Calculated properties

Compound  Space group  Theory  Second-order elastic constant C33 [GPa]  Second-order elastic constant C44 [GPa]  Polycrystalline Poisson's ratio ν (Hill average)  Polycrystalline P-wave velocity [km s⁻¹]  Speed of sound (shear waves, polycrystal) [km s⁻¹]  Elastic Debye temperature θD [K]  expt.
trigonal ordered Zr0.75Ti0.25Sb  P3m1, no. 156  DFT-r2SCAN  148.4  92.27  0.282  4.848  2.670  306.5  -
tetragonal Rh4Zn3As  I4/mmm, no. 139  DFT-PBEsol  287.2  84.17  0.327  5.401  2.740  386.2  -
hexagonal Sc2O3  P63/mmc, no. 194  LC-ωPBE  266.5  88.48  0.316  8.707  4.519  654.5  Sc2O3 (Ia-3): Poisson's ratio = 0.288 (polycrystal, 99.8% dense, ultrasonic pulse-echo), longitudinal speed of sound = 8.803 km/s (polycrystal, 99.8% dense, ultrasonic pulse-echo), transverse speed of sound = 4.8 km/s (at room temperature, by ultrasonic pulse-echo, on a polycrystal)
Hf6NO  R-3  DFT-PBEsol  261.2  98.89  0.271  4.492  2.517  325.2  -